DFT results

crystal; symmetry; functional; result; observed
Li₂Si₃O₇; Pbcm; r2SCAN; V/N 11.9 Å^3/atom; volume = 11.95 Å³/atom (298 K, diffraction)
LaZnTl; P6₃/mmc; r2SCAN; "crystal density 8.62 g/cm3; energy relative to the most stable decomposition products 45 meV/atom; E_coh 2.95 eV/atom; N(E_F) 0.42 per eV per atom"; -
AcPtAl; P213; r2SCAN; computed band gap E_g 0.00 eV; -
ZrSnO4; Cmmm; r2SCAN+rVV10; "G 98 GPa; modulus of elasticity in tension 254 GPa"; -